vacancy-ordered double perovskite SnRb<sub>2</sub>Cl<sub>6</sub>; MS-B86bl; volume 34 Å³ per atom [experiment: volume = 28.94 Å³/atom (diffraction)]
β-MoGe<sub>2</sub> (I4/mmm); PET-OMAD-S (machine-learned potential); volume 15 Å³ per atom [experiment: MoGe2 (Pnma): volume = 15.65 Å³/atom (diffraction)]
MnSb<sub>2</sub> (Pnnm); PET-OMat-S (machine-learned potential); volume 21 Å³ per atom
TaPt2S5Te (Cm); HSE06+D3(BJ); volume 19 Å³ per atom
CdPb<sub>2</sub>S<sub>2</sub>Se (Cm), +3% (001) biaxial strain; SevenNet-l3i5 (machine-learned potential); volume 28 Å³ per atom
Al<sub>2</sub>RuCa (P4/mmm); HSE12+SOC; volume 18 Å³ per atom
Na2CuAs (Cmcm); PBEsol; volume 21 Å³ per atom
half-Heusler SnPtZr; PBEsol; volume 21 Å³ per atom